Simulation summary

* perovskite KMgF3: PBE0 volume 12.8 Å³/atom [observed: volume 12.67 Å³/atom (diffraction)]
* Cu3 Li1 S4 Ti1 in P-43m, #215: DFT-PBE volume 18.6 Å³/atom
* Lu5Ge3 in P63/mcm: HSEsol volume 22.5 Å³/atom
* Bi1 I1 Se1 in Pnma, #62: HSE06+D3 volume 30.5 Å³/atom [observed: volume 32.34 Å³/atom (293 K, diffraction)]